First-principles data

At the SCAN+rVV10 level, AlIn2N2Sb [P3m1] shows an atomic volume of 18.3 Å^3/atom.

At the PBEsol level, hexagonal gallium(III) nitride (uniaxial strain ∥ [1-100]: +1.2%) shows an atomic volume of 11.4 Å^3/atom. Measurements on unstrained GaN (P63mc) find a volume of 11.52 Å³/atom (diffraction).

At the LDA level, PbSi3 [C2/m] shows an atomic volume of 23.1 Å^3/atom.

At the PET-MAD-S 1.6 (machine-learned potential) level, AlBP2 [P-4m2] (uniaxial strain ∥ [110]: -1%) shows an atomic volume of 15.7 Å^3/atom.